[r2SCAN+SOC] Li2CrO2 in P-3m1, #164 (remark: not the ground state): net magnetic moment = 0.6 μB per atom
[DFT (LDA)] ZrTaCoSi2 in F222, #22: net magnetic moment = 0.3 μB per atom
[PBEsol+SOC] TiMnTe4 in P-3m1, +2.25% shear strain between [11-20] and [0001]: net magnetic moment = 0.5 μB per atom
[DFT (PBEsol)] cubic perovskite BaCrO3 in Pm-3m (remark: not the ground state): net magnetic moment = 0.4 μB per atom
[DFT (PBEsol)] MnGa in P213: net magnetic moment = 1.0 μB per atom
[rVV10] Ni2Ag3 in R-3m, #166 (remark: doubtful): net magnetic moment = 0.1 μB per atom
[DFT (r2SCAN)] PrNiO3 in R-3c, #167: net magnetic moment = 0.6 μB per atom
[HLE17] MnFe2Sn in Fm-3m, #225 (remark: not the ground state): net magnetic moment = 2.0 μB per atom [observed: MnFe2Sn (P63/mmc): saturation moment per atom 1.468 μB (polycrystal, 10 K)]
[DFT (r2SCAN)] IrWO4 in I41md, #109 (remark: doubtful): net magnetic moment = 0.2 μB per atom
[AM05+SOC] Zr2VMo in Fm-3m (remark: not the ground state): net magnetic moment = 0.7 μB per atom
[BEEF-vdW] Pb2Fe2OS2F2 in I4/mmm, -3% biaxial strain in the (001) plane, other dimensions held: net magnetic moment = 0.8 μB per atom
[DFT (PBEsol)] CoGaF6 in R-3, #148: net magnetic moment = 0.5 μB per atom
[DFT (LDA)] FePtNi2 in F222: net magnetic moment = 1.1 μB per atom
[PBEsol+SOC] Fe6SiGe2 in P-62m: net magnetic moment = 1.3 μB per atom
[mBEEF] YMnSi in P4/nmm, #129: net magnetic moment = 0.7 μB per atom
[rVV10] CrGa2S4 in P-3m1, #164, (0001) biaxial strain, ε = +1.5%: net magnetic moment = 0.5 μB per atom
[hybrid DFT (HSE06)] NaTbO2 in I41/amd, #141, (001) biaxial strain, ε = +1%: net magnetic moment = 1.5 μB per atom
[mBEEF] tetragonal SrRuO3 in I4/mcm, #140, under uniaxial strain of +2% in the [001] direction: net magnetic moment = 0.4 μB per atom [observed: unstrained SrRuO3 (orthorhombic perovskite, Pnma): saturation moment per atom 0.32 μB (single crystal, magnetization)]
[hybrid DFT (HSE06)] GdCuO2 in P63/mmc, #194, at 4.5 GPa: net magnetic moment = 1.8 μB per atom
[WC] NiSiGe in F-43m, #216, same cell size and shape as NiAlGe: net magnetic moment = 0.0 μB per atom
[HSE06+D3(BJ)] Ta2SnVS8 in Pmm2, #25 (remark: doubtful): net magnetic moment = 0.1 μB per atom
[DFT (PBEsol)] Sr2Mn4PbGe3 in Amm2: net magnetic moment = 0.8 μB per atom
[HISS] FeRhCoSi in F-43m, #216: net magnetic moment = 1.5 μB per atom
[vdW-DF-cx] ZrIrCoAl in F-43m, +2.4% biaxial strain in the (001) plane: net magnetic moment = 0.2 μB per atom